tetragonal SrHfO3 (I4/mcm); DFT (LDA); volume: 13.1 Å³ per atom
NaCl-type scandium monocarbide; DFT (LDA); volume: 12.2 Å³ per atom
ordered Al0.25In0.25Ga0.5P (I-42m, no. 121); DFT-PBEsol; volume: 21.4 Å³ per atom
ordered NiCuAl0.5In1.5 (I4mm, no. 107); DFT-PBE; volume: 15.6 Å³ per atom
CuAu-ordered InGaSb2 (P-4m2); MACE-MPA-0 (machine-learned potential); volume: 32.9 Å³ per atom
NaCl-type scandium monoantimonide; MACE-MPA-0 (machine-learned potential); volume: 25.6 Å³ per atom [lab value: volume = 25.05 Å³/atom (diffraction)]
Ge2O8SiZr (P2/m, no. 10); DFT-PBE; volume: 10.2 Å³ per atom
BaGe2 (Fddd); PET-OMat-S (machine-learned potential); volume: 28.7 Å³ per atom [lab value: BaGe2 (I41/amd): volume = 27.76 Å³/atom (diffraction)]
ClCsI2Sr (Pm, no. 6); PET-OMat-S+D3(BJ) (machine-learned potential); volume: 46.0 Å³ per atom
HfScV2W2 (Imm2, no. 44); optB88-vdW; volume: 17.3 Å³ per atom
MgO4SnZn2 (P1, no. 1); DFT-PBEsol; volume: 13.1 Å³ per atom
Ga3AlP3Sb (Cm); GFN1-xTB (tight binding); volume: 23.4 Å³ per atom
zinc-blende cadmium(II) sulfide; WC; volume: 24.9 Å³ per atom [lab value: volume = 24.81 Å³/atom (diffraction)]
CoFe (R-3m, no. 166); DFT-PBEsol; volume: 10.9 Å³ per atom [lab value: CoFe (Pm-3m): volume = 11.66 Å³/atom (diffraction)]
Sr (Fm-3m); MACE-MPA-0 (machine-learned potential); volume: 54.8 Å³ per atom [lab value: volume = 56.32 Å³/atom (diffraction)]
LiSbTe2 (P-3m1, no. 164); PET-MAD-S 1.6 (machine-learned potential); volume: 28.4 Å³ per atom